Computed values

r²SCAN predicts that ordered Zr$_2$N$_2$Te$_{0.25}$Se$_{0.75}$ (Imm2) has a calculated density of 6.380 g/cm³, a ⟨d$_{NN}$⟩ of 2.315 Å, a lattice constant a of 3.670 Å, a unit-cell edge length b of 26.92 Å, a unit-cell edge length c of 6.357 Å and a mean Se–neighbor distance (12 nearest neighbors) of 3.099 Å.

r²SCAN+D4 predicts that the (0001) hcp Ca surface (19.2 Å thick) has a calculated band-gap energy of 0.0 eV. In experiments on bulk Ca (Fm-3m), the band gap is 0 eV (a metal, no gap).

PBEsol gives the (10-10) surface of Pt2In3 (P-3m1) (3.9 Å film) an E$_{surf}$ of 1.3 J m⁻².

r²SCAN+SOC predicts that an In atom occupying an Ag lattice site (next to 12 Ag) in AlAg$_2$ (P4/nmm) (1 of 16 replaced) (remark: doubtful: it includes the strain energy of another functional's geometry) has a substitutional energy of -0.2 eV.

r²SCAN gives neutral interstitial Ga in Ga$_5$ZnSc (P4/mmm) (supercell of 28 atoms) (remark: doubtful: the result may have an error that comes from the set-up or the analysis) a largest displacement magnitude among host-lattice atoms of 2.099 Å.

PBEsol gives a neutral B-site vacancy in Al$_3$B$_2$As$_5$ (I-4m2) (50-atom supercell, elemental reference states) a formation enthalpy of 1.1 eV.

HISS predicts that the (11-20) ordered Hf$_{0.5}$Ti$_{0.5}$Pd$_2$Al surface (P-6m2) (8.4 Å thick) (remark: doubtful: it includes the strain energy of another functional's geometry) has an E$_{surf}$ of 1.9 J m⁻².

HSE06 predicts that neutral interstitial N in Ti$_4$ZrHfN$_6$ (P3m1) (48-atom supercell, elemental reference states) (remark: doubtful: it includes the strain energy of another functional's geometry) has a formation enthalpy of 4.0 eV.